DFT results

Task: estimate the SCAN result for zinc-blende BAs (remark: without LO-TO splitting).
Answer: highest zone-center phonon frequency 702 cm-1
As measured, it has a highest zone-centre phonon of 698 cm⁻¹ (zinc blende, single crystal, 294 K, Raman spectroscopy).

Q: What does r2SCAN+rVV10 give for Cu2SnS3 (Cc) (remark: without LO-TO splitting)?
A: The highest zone-center phonon frequency is 360 cm-1.

Q: What does revPBE give for zinc-blende InP (remark: without LO-TO splitting)?
A: The highest zone-center phonon frequency is 278 cm-1.
In the lab, InP (F-43m) shows a highest zone-centre phonon of 302 cm⁻¹ (zinc blende, confocal micro-Raman).

Task: estimate the r²SCAN result for wurtzite ZnO (remark: without LO-TO splitting).
Answer: highest zone-center phonon frequency 543 cm-1
Experiment gives it a highest zone-centre phonon of 552 cm⁻¹ (the silent B1 mode, at 10 K, by inelastic neutron scattering, on a single crystal).

Q: What does revPBE+D3 give for tetragonal Na3SbS4 (P-421c) (remark: without LO-TO splitting)?
A: The highest zone-center phonon frequency is 385 cm-1.

Task: estimate the PET-OMat, harmonic, on a structure that the potential relaxed and DFT didn't result for cubic Te1 Yb1 (Fm-3m) (remark: without LO-TO splitting).
Answer: highest zone-center phonon frequency 146 cm-1
In experiments on Te1 Yb1 (Fm-3m), the zone-centre TO phonon is 98 cm⁻¹ (IR).

Task: estimate the rVV10 result for Cs2SnI6 (Fm-3m) (remark: without LO-TO splitting).
Answer: highest zone-center phonon frequency 144 cm-1

Q: What does r2SCAN+D3 give for galena (PbS) (remark: without LO-TO splitting)?
A: The highest zone-center phonon frequency is 58 cm-1.
When it is measured, the highest zone-centre phonon is 65 cm⁻¹ (at 300 K).

Q: What does r2SCAN+U give for cubic Ni1 O1 (Fm-3m) (remark: without LO-TO splitting)?
A: The highest zone-center phonon frequency is 390 cm-1.
When Ni1 O1 (Fm-3m) is measured, the highest zone-centre phonon is 399 cm⁻¹ (at room temperature, by infrared reflectivity, on a single crystal).

Task: estimate the r2SCAN+D4 result for epsilon-FeSi (remark: without LO-TO splitting).
Answer: highest zone-center phonon frequency 490 cm-1
Experiment gives FeSi (P213) a highest zone-centre phonon of 466 cm⁻¹ (cubic, single crystal, 20 K, infrared reflectivity with Kramers-Kronig analysis).

Q: What does OFR2 give for wurtzite AlN (remark: without LO-TO splitting)?
A: The highest zone-center phonon frequency is 716 cm-1.
As measured, AlN (F-43m) has a highest zone-centre phonon of 646 cm⁻¹ (film, infrared spectroscopic ellipsometry).

Q: What does PBEsol give for TlCl (Pm-3m) (remark: without LO-TO splitting)?
A: The highest zone-center phonon frequency is 50 cm-1.
Measurements on TlCl (Pm-3m) find a zone-centre TO phonon of 63 cm⁻¹ (infrared reflectivity oscillator fit).

Task: estimate the revPBE result for rock-salt RbCl (remark: without LO-TO splitting).
Answer: highest zone-center phonon frequency 85 cm-1
As measured, RbCl (Fm-3m) has a highest zone-centre phonon of 118 cm⁻¹ (film, far-infrared transmission).

Q: What does vdW-DF3-opt2 give for sulvanite Cu3VS4 (P-43m) (remark: without LO-TO splitting)?
A: The highest zone-center phonon frequency is 436 cm-1.

Q: What does AM05 give for zircon-type HoPO4 (remark: without LO-TO splitting)?
A: The highest zone-center phonon frequency is 1044 cm-1.
Experimentally, it has a highest zone-centre phonon of 1055 cm⁻¹ (295 K, micro-Raman).

Q: What does PBE give for hübnerite (MnWO4) (remark: without LO-TO splitting)?
A: The highest zone-center phonon frequency is 789 cm-1.
Experimentally, MnWO4 (P2/c) has a highest zone-centre phonon of 885 cm⁻¹ (Raman scattering).

Task: estimate the revPBE+D3 result for monoclinic Fe1 P1 S3 (C2/m) (remark: D3 may have made this false; without LO-TO splitting).
Answer: highest zone-center phonon frequency 566 cm-1
When it is measured, the highest zone-centre phonon is 580 cm⁻¹ (at room temperature, by Raman scattering, on a single crystal).

Task: estimate the RPBE result for 1T-ZrSe2 (P-3m1) (remark: it relaxed far from the starting structure; without LO-TO splitting).
Answer: highest zone-center phonon frequency 239 cm-1

Q: What does vdW-DF2 give for tetragonal BiOI (remark: without LO-TO splitting)?
A: The highest zone-center phonon frequency is 397 cm-1.

Task: estimate the BEEF-vdW result for monoclinic F6 K3 Y1 (P21/c) (remark: without LO-TO splitting).
Answer: highest zone-center phonon frequency 435 cm-1

Q: What does MS2 give for rhombohedral Cl1 O3 Rb1 (R3m) (remark: without LO-TO splitting)?
A: The highest zone-center phonon frequency is 915 cm-1.

Q: What does PBEsol give for cubic PbF2 (remark: without LO-TO splitting)?
A: The highest zone-center phonon frequency is 248 cm-1.
In the lab, PbF2 (Fm-3m) shows a highest zone-centre phonon of 257 cm⁻¹ (300 K, Raman scattering).

Q: What does vdW-DF2 give for orthorhombic Bi1 Cu3 S3 (P212121) (remark: it relaxed far from the starting structure; without LO-TO splitting)?
A: The highest zone-center phonon frequency is 347 cm-1.
In experiments on Bi1 Cu3 S3 (P212121), the highest zone-centre phonon is 331 cm⁻¹ (film, Raman).

Task: estimate the AM05 result for diamond cubic Si (Fd-3m) (remark: without LO-TO splitting).
Answer: highest zone-center phonon frequency 509 cm-1
Experiment gives it a highest zone-centre phonon of 519.5 cm⁻¹ (diamond, Raman).